* orthorhombic PtWS2Se2 in No. 44: HSE06 hybrid DFT theoretical bandgap 0.0 eV
* Mn2SeSO8 in Amm2: DFT (PBEsol) (remark: doubtful) theoretical bandgap 0.5 eV
* monoclinic ZnSnO3 (zinc tin oxide) in No. 12, pressure: 6 GPa: PBE0@PBE theoretical bandgap 3.3 eV; vs observed: ZnSnO3 (phase not stated): band gap = 3.5 eV (1e+20 carriers per cm³)
* α-VNaO3 in No. 15, ε_biax = +1% in the (100) plane, all other strains zero: HSE06 hybrid DFT theoretical bandgap 4.8 eV; vs observed: unstrained VNaO3 (C2/c): band gap = 3.1 eV (powder, 295 K, diffuse reflectance)
* InAlPSb in P-4m2: r2SCAN meta-GGA theoretical bandgap 0.5 eV
* monoclinic MgSc2ZrO6 (magnesium scandium zirconium oxide) in No. 14: HSE06 hybrid DFT theoretical bandgap 5.5 eV
* rhombohedral Zr3W3Bi2 intermetallic in No. 155: optB86b-vdW theoretical bandgap 0.0 eV
* monoclinic Lu2TaNbO8 (lutetium tantalum niobium oxide) in No. 3, uniaxially strained by -2.25% along [100]: HSE06@PBE theoretical bandgap 5.9 eV